Simulation summary

At the r²SCAN level, the (100) monoclinic rubidium trichlorostannate surface in #11 (10.9 Å thin film) shows an ionization potential of 6.21 eV.
At the r²SCAN level, W_Bi in hexagonal Sc5Bi3S in #193 (5.56% W doping) shows a lattice constant a of 8.605 Å, a lattice constant c of 6.296 Å, a mean distance from the doped site to its 13 nearest neighbours of 3.161 Å and a change in volume per atom of -0.166 %.
When undoped CdGeAs2 (I-42d) is measured, the band gap is 0.57 eV. At the HSE06 level, Mg substituting for Ge in chalcopyrite CdGeAs2 in I-42d (1 in 8) shows a calculated widest gap near the Fermi level of 0.490 eV and a calculated gap between filled and empty levels of 0.000 eV.
At the r²SCAN level, the (100) tetragonal La2Pd2Sn surface in #127 (7.8 Å thin film) shows a mean distance to the nearest neighbour of 2.870 Å, a distance between the film's outermost nuclei of 6.329 Å and a shortest distance between two atoms of 2.762 Å.
At the r²SCAN level, the (010) monoclinic Zr2Ti3Si4 surface in #14 (13.5 Å thin film) shows a density of states within about 0.2 eV of the Fermi level of 0.685 states/eV per atom.
At the HSE06+D3 level, a free-standing 2D crystal of monoclinic HfTiSSe3 in #12 (1L) shows an ionization potential of 5.86 eV.
According to evGW@r2SCAN, V_Se (q = 0) (site 3 of 3) in monoclinic Cd3ZnSSe3 in #6 (32 atoms per supercell) has a calculated widest gap near the Fermi level of 2.619 eV and a calculated gap between filled and empty levels of 2.619 eV.
According to PET-OMat-S+D3(BJ) (machine-learned potential), a free-standing 2D crystal of rhombohedral dibismuth tritelluride in #160 (N = 3 layers) has a cleavage energy of 0.39 J/m².
According to r2SCAN+D3(BJ), Si2OSe3 in C2/m has a volume of 24.1 Å³ per atom.
According to MACE-MPA-0 (machine-learned potential), monoclinic ZnAuAg3 in #8 has a bulk modulus of 88 GPa.
According to BEEF-vdW, tetragonal Fe4Cu2Al3Ga3 in #139 (remark: doubtful: it includes the strain energy of another functional's geometry) has an energy of formation of -0.15 eV per atom.
According to r²SCAN, rhombohedral BaPdAg2Ga4 in #166 has an energy of formation of -0.31 eV per atom.